ordered LaP₀.₈Sb₀.₂ (No. 12) was studied in PET-OMat-S (machine-learned potential) (remark: without LO-TO splitting), where its top zone-centre optical mode equals 249 cm⁻¹.
Within MS-B86bl, Cu₄Nb₃ (No. 139) is found to have a formation energy of 0.14 eV atom⁻¹.
Co₃CuNi₂ (No. 12) was studied in vdW-DF-cx, where its density of states within about 0.2 eV of the Fermi energy equals 1.028 states/eV per atom, its spin polarization near EF equals -67.64 % and its maximum spin magnetic moment on a single atom equals 1.583 μB.
MoCo3Si5 (P3m1) was studied in HSE06, where its theoretical energy gap equals 0.00 eV.
AgAuMo₁₆ (No. 12) was studied in r2SCAN, where its theoretical density equals 10.68 g/cc, its average nearest-neighbor distance ⟨dNN⟩ equals 2.683 Å, its unit cell dimension a equals 10.02 Å, its unit-cell edge length b equals 9.507 Å, its lattice parameter c equals 6.336 Å and its conventional unit cell angle β equals 108.6 deg.
Within PET-OMat-S (machine-learned potential), C₅MoNb₃V (No. 8) is found to have a GH of 150.4 GPa, a VRH Young's modulus of 383.4 GPa, a νH of 0.275, a polycrystalline longitudinal sound velocity of 8.055 km s⁻¹, an isotropic aggregate VS of 4.489 km s⁻¹ and a Debye temperature (elastic) of 673.1 K.
Within HSE06, InNi₃ (No. 221) is found to have a theoretical energy gap of 0.00 eV. As measured, InNi3 (P63/mmc) has a band gap of 0 eV (a metal, no gap).
Within PBEsol, Ag₃Pt₅ (No. 38) is found to have a formation energy of -0.01 eV atom⁻¹.